r²SCAN+U and HSE06 run on CoF2 [Pa-3] finished: highest polar longitudinal frequency = 511 cm-1
r²SCAN+U run on La4NiO8 [Cmmm, orthorhombic] finished: percent change of axes for 1 percent of volume (a) = 0.32, percent change of axes for 1 percent of volume (b) = 0.31, percent change of axes for 1 percent of volume (c) = 0.36
r²SCAN+rVV10 run on SnSb2Te4 [R-3m, rhombohedral] (remark: without LO-TO splitting) finished: highest zone-center phonon = 166 cm-1 [experiment: highest zone-centre phonon 160.9 cm⁻¹ (Raman scattering)]
r2SCAN run on TmRuGe [Pnma, orthorhombic] finished: highest phonon energy = 29 meV
r2SCAN run on Sc2Zr5O13 [R3, rhombohedral] finished: mean phonon frequency (Sc) = 256 cm-1, mean phonon frequency (Zr) = 219 cm-1, mean phonon frequency (O) = 442 cm-1
HSE06 + SOC run on Ag3SbSe4 [I-42m] finished: undoped carriers of each sign (300 K) = 5.6e+14 per cm³, undoped carriers of each sign (600 K) = 1.6e+17 per cm³, undoped carriers of each sign (900 K) = 1.6e+18 per cm³
HSE06 + SOC run on YHfF7 [P21, monoclinic], electrons finished: Seebeck coefficient at 600 K (doping 1e+18 per cm³) = -710 μV/K, Seebeck coefficient at 600 K (doping 1e+19 per cm³) = -512 μV/K, Seebeck coefficient at 600 K (doping 1e+20 per cm³) = -315 μV/K, Seebeck coefficient at 600 K (doping 1e+21 per cm³) = -131 μV/K
HSE06 + SOC run on La3YS6 [R-3, rhombohedral], holes finished: Seebeck coefficient at 900 K (doping 1e+18 per cm³) = 770 μV/K, Seebeck coefficient at 900 K (doping 1e+19 per cm³) = 571 μV/K, Seebeck coefficient at 900 K (doping 1e+20 per cm³) = 374 μV/K, Seebeck coefficient at 900 K (doping 1e+21 per cm³) = 184 μV/K
r2SCAN run on SrBiVO5 [P-1, triclinic] finished: isochoric specific heat at 298 K = 0.365 J/(g K)
r2SCAN run on Th2N2S [P-3m1, trigonal] finished: energy above hull = 0.0 meV/atom, cohesive energy = 7.16 eV/atom, density = 8.96 g/cm³, formation energy with spin-orbit coupling = -2.271 eV/atom [experiment: density 9.04 g/cm³ (Ce2O2S type, X-ray density, X-ray diffraction)]
HSE06 + SOC run on ScSbSe3 [R3m], electrons finished: highest power factor over relaxation time (300 K) = 8.5 ×10¹⁰ W/(m K² s), highest power factor over relaxation time (600 K) = 25 ×10¹⁰ W/(m K² s), highest power factor over relaxation time (900 K) = 41 ×10¹⁰ W/(m K² s)
r2SCAN run on MoAl3 [C2/m, monoclinic], for T = 600 K (remark: metallic, and in good metals electrons carry most of the heat; the lattice part leaves out scattering by electrons, so may be too high) finished: lattice thermal conductivity (a) = 5.5 W/(m K), lattice thermal conductivity (b) = 6.8 W/(m K), lattice thermal conductivity (c) = 5.2 W/(m K)
r2SCAN run on ordered Mg0.5Zn0.5O [Pna21, orthorhombic], for T = 300 K finished: frequency below which heat is carried in 100 nm grains (50%) = 97 cm-1, frequency below which heat is carried in 100 nm grains (90%) = 233 cm-1
r2SCAN run on Ca2La3Sb3O14 [R-3m, rhombohedral], for T = 300 K finished: lattice thermal conductivity (a) = 3.1 W/(m K), lattice thermal conductivity (b) = 3.1 W/(m K), lattice thermal conductivity (c) = 3.0 W/(m K)
r2SCAN run on Zn3GaAlSe6 [R3, rhombohedral] finished: rms displacement along one axis at 0 K (Zn) = 0.049 Å, rms displacement along one axis at 0 K (Ga) = 0.044 Å, rms displacement along one axis at 0 K (Al) = 0.052 Å, rms displacement along one axis at 0 K (Se) = 0.043 Å
r²SCAN + SOC run on YbCuSb [P63/mmc] (remark: The undoped crystal's own electrons and holes change the coefficient by 10 μV/K or more up to 10²¹ per cm³ at 300 K, up to 10²¹ at 600 K and up to 10²¹ at 900 K, and the second set's often at heavier doping and lower temperature too. Those values, of which some even have their sign reversed, hang on the overlap, and on giving electrons and holes the same relaxation time. r2SCAN can close a real gap) finished: undoped conductivity over relaxation time (a, 300 K) = 100 ×10¹⁸ per Ω m s, undoped conductivity over relaxation time (a, 600 K) = 150 ×10¹⁸ per Ω m s, undoped conductivity over relaxation time (a, 900 K) = 190 ×10¹⁸ per Ω m s, undoped conductivity over relaxation time (c, 300 K) = 18 ×10¹⁸ per Ω m s, undoped conductivity over relaxation time (c, 600 K) = 29 ×10¹⁸ per Ω m s, undoped conductivity over relaxation time (c, 900 K) = 56 ×10¹⁸ per Ω m s